Formula	Space group	Theory	Remark	ΔH_f [eV atom⁻¹]	experiment
trigonal PtIrAgCu	P3m1	MACE-MPA-0 (machine-learned potential)	-	0.1	-
trigonal Ce₂LaO₃	P3̄m1	MS2	doubtful: it includes the strain energy of another functional's geometry	-2.9	-
orthorhombic HfCrW	Imma	PBE	-	-0.1	-
monoclinic MgP₂TiTe₆	C2	LDA	not the ground state; doubtful: it includes the strain energy of another functional's geometry	-0.2	-
rhombohedral GaB₃P₂Sb₂	R3m	SevenNet-l3i5 (machine-learned potential)	-	0.1	-
rhombohedral Y₃Sc₄N₇	R3m	PBE	doubtful: it includes the strain energy of another functional's geometry	-1.8	-
trigonal TiReS₂Se₂	P3m1	r2SCAN+rVV10	doubtful: it includes the strain energy of another functional's geometry	-0.8	-
Ti2VPt	Fm-3m	r²SCAN	-	-0.6	-
A15 Nb3Pb	Pm-3n	PET-OMAD-S (machine-learned potential)	-	0.1	formation enthalpy = -41.6 kJ/mol (high-temperature direct synthesis calorimetry)
trigonal ZnGe₂SiO₅	P3m1	rev-vdW-DF2	-	-1.4	-
monoclinic ScInGa₂O₆	Cm	LDA	doubtful: it includes the strain energy of another functional's geometry	-2.5	-
tetragonal LaYCu₂Sb₄	P4mm	r2SCAN+rVV10	doubtful: it includes the strain energy of another functional's geometry	-0.8	-
orthorhombic Ta₅B₆	Cmmm	PBE	doubtful: it includes the strain energy of another functional's geometry	-0.8	-
Ba2HfTe4	I4/mmm	PBE	doubtful: it includes the strain energy of another functional's geometry	-1.3	-
BiVTe4	P-6m2	PBE+D3(BJ)	-	-0.1	-
TiSi3C4	P3m1	PET-OMAD-S (machine-learned potential)	-	-0.2	-